{"formula": "elpasolite Cs2NaInF6", "xc": "CHGNet 0.3.0 (machine-learned potential)", "V/N [A^3/atom]": 19, "experiment": "volume = 17.65 Å³/atom (diffraction)"}